Calculated properties

1. Na2Li2HfO4 (C2/m): DFT (PBEsol) effective mass of electrons 0.54 m₀
2. Y2NiAg (Amm2), on the lattice of Y2PtAg: r2SCAN meta-GGA mean NN distance 2.888 Å, mean distance d_avg of the 9 nearest atoms from the Ni site 2.979 Å
3. rhombohedral Br1 Cs1 F2 (R3̄m, rhombohedral): r2SCAN meta-GGA lattice parameter a 5.700 Å, c 10.08 Å, density 4.404 g/cm^3, mean NN distance 2.245 Å, shortest Br nearest-neighbour distance 1.969 Å, largest Br–ligand distance in the first coordination shell 1.969 Å
4. tetragonal Ba2 Cr2 F2 O1 Se2 (I4/mmm, tetragonal): SevenNet-l3i5 (machine-learned potential) (remark: not the ground state) Hill-averaged shear modulus G_H 25.70 GPa, Young's modulus (Voigt–Reuss–Hill average) 69.22 GPa, elastic stiffness coefficient c11 140.3 GPa, elastic stiffness coefficient c12 66.69 GPa, elastic stiffness coefficient c13 51.32 GPa, elastic stiffness coefficient c33 86.36 GPa
5. orthorhombic Co1 Ga5 La1 Ni1 (Imm2, orthorhombic): r²SCAN+rVV10 calculated energy band gap 0.00 eV
6. Ru3Sb (P63/mmc): DFT (PBEsol) elastic stiffness coefficient c33 425.5 GPa, elastic stiffness coefficient c44 17.38 GPa, polycrystalline Poisson's ratio ν (Hill average) 0.443, speed of sound (longitudinal, polycrystalline) 5.013 km s⁻¹, transverse acoustic velocity v_T in polycrystalline form 1.606 km s⁻¹, θ_D from the mean sound velocity 221.4 K
7. trigonal Mg1 S2 Zn1 (P3m1, trigonal), +1% uniaxial strain along [1-100]: DFT (PBEsol) atomic volume 20.9 Å3/atom
8. monoclinic Cl2 La1 Se2 (C2/m, monoclinic): HSE06+D3(BJ) atomic volume 28.2 Å3/atom
9. cubic Ni1 Ta3 (Pm3̄n, cubic): HISS electronic density of states near the Fermi level (within about 0.2 eV) 0.654 states/eV per atom
10. orthorhombic Au1 La1 Te2 (Pnnm, orthorhombic): r²SCAN+SOC (remark: doubtful: it includes the strain energy of another functional's geometry) formation enthalpy -1.12 eV/atom
11. BiSBr (P21/m): MACE-MPA-0+D3(BJ) (machine-learned potential) (remark: without LO-TO splitting) highest phonon wavenumber at q = 0 (without LO–TO splitting) 270 cm-1; vs experimental value: BiSBr (Pnma): highest zone-centre phonon = 286.7 cm⁻¹ (Raman spectroscopy)
12. trigonal Al1 Ga1 In2 N4 (P3m1, trigonal): r2SCAN meta-GGA atomic volume 13.2 Å3/atom
13. rhombohedral Na1 S2 Sb1 (R3m, rhombohedral): DFT (PBEsol) elastic stiffness coefficient c13 22.92 GPa, elastic stiffness coefficient c33 81.42 GPa, elastic stiffness coefficient c44 12.57 GPa, polycrystalline Poisson's ratio ν (Hill average) 0.302, speed of sound (longitudinal, polycrystalline) 4.399 km s⁻¹, transverse acoustic velocity v_T in polycrystalline form 2.345 km s⁻¹
14. InB3P4 (P-4m2): GFN1-xTB (tight binding) electronic density of states near the Fermi level (within about 0.2 eV) 0.057 states/eV per atom
15. monoclinic F4 In3 K1 (Pm, monoclinic): r2SCAN meta-GGA average distance d_avg from In to the 4 nearest atoms 2.420 Å
16. tetragonal Fe1 Ru1 Sc2 (P4/mmm, tetragonal): DFT-LDA electronic density of states near the Fermi level (within about 0.4 eV) 1.191 states/eV per atom, spin polarization near E_F -40.71 %, highest spin moment of any atom 0.874 Bohr magnetons
17. monoclinic Al3 Cu1 Lu2 (Cm, monoclinic): rev-vdW-DF2 electronic density of states near the Fermi level (within about 0.2 eV) 0.636 states/eV per atom
18. tetragonal B1 Ga1 P2 (P4̄m2, tetragonal), at 8 GPa: PET-OMAD-S (machine-learned potential) atomic volume 14.5 Å3/atom
19. tetragonal As1 Ba1 Br1 Mg1 (P4/nmm, tetragonal), -2% biaxial strain in the (110) plane: HSE06 hybrid DFT (remark: without LO-TO splitting) highest phonon wavenumber at q = 0 (without LO–TO splitting) 275 cm-1
20. monoclinic Mg1 O6 Ru1 Sn2 (C2/m, monoclinic): MACE-MPA-0 (machine-learned potential) (remark: without LO-TO splitting) highest phonon wavenumber at q = 0 (without LO–TO splitting) 517 cm-1
21. Au2CuSn (R3m), -0.5% biaxial strain in the (10-10) plane: SG4 electronic density of states near the Fermi level (within about 0.2 eV) 0.347 states/eV per atom, average band velocity magnitude at E_F 9.632 10⁵ m/s, energy relative to the unstrained structure 0.443 meV per atom, mean in-plane normal stress in the tension-positive convention -0.293 GPa
22. monoclinic As1 Hg1 I3 Zn2 (Pm, monoclinic): r2SCAN meta-GGA (remark: without LO-TO splitting) highest phonon wavenumber at q = 0 (without LO–TO splitting) 256 cm-1
23. monoclinic Hg2 Mg4 S3 Se2 Te1 (C2, monoclinic): r2SCAN meta-GGA reciprocal of the direction-averaged inverse hole effective mass 0.493 m₀, Hill-averaged shear modulus G_H 16.23 GPa, Young's modulus (Voigt–Reuss–Hill average) 44.05 GPa, polycrystalline Poisson's ratio ν (Hill average) 0.357, speed of sound (longitudinal, polycrystalline) 3.985 km s⁻¹
24. tetragonal Ba3 Be1 N2 O1 (P4/mmm, tetragonal): mBEEF atomic volume 20.8 Å3/atom
25. rhombohedral Cd1 Pb3 S2 Se2 (R3m, rhombohedral), -4.5% uniaxial strain along [11-20]: r2SCAN meta-GGA lowest zone-center optical phonon frequency (negative if imaginary) 31.67 cm-1
26. cubic Au1 Hf1 Pt1 Zn1 (F4̄3m, cubic): HSE06 hybrid DFT B_0 165 GPa
27. YScAlN3 (P3m1): N12 B_0 205 GPa
28. triclinic Br2 Ga1 I1 (P1̄, triclinic), at 2 GPa: BEEF-vdW lowest zone-center optical phonon frequency (negative if imaginary) 21.83 cm-1
29. tetragonal Ba1 Cu1 Ge1 Sn2 (I4mm, tetragonal): DFT (PBEsol) atomic volume 24.0 Å3/atom
30. CuAuSn8 (C222): r2SCAN meta-GGA calculated energy band gap 0.00 eV
31. cubic Li3 S4 Ta1 (P4̄3m, cubic): DFT (PBEsol) B_0 12 GPa
32. orthorhombic Mo1 Si2 Ti3 (Fmm2, orthorhombic), -1% uniaxial strain along [010]: HSE06 hybrid DFT calculated energy band gap 0.00 eV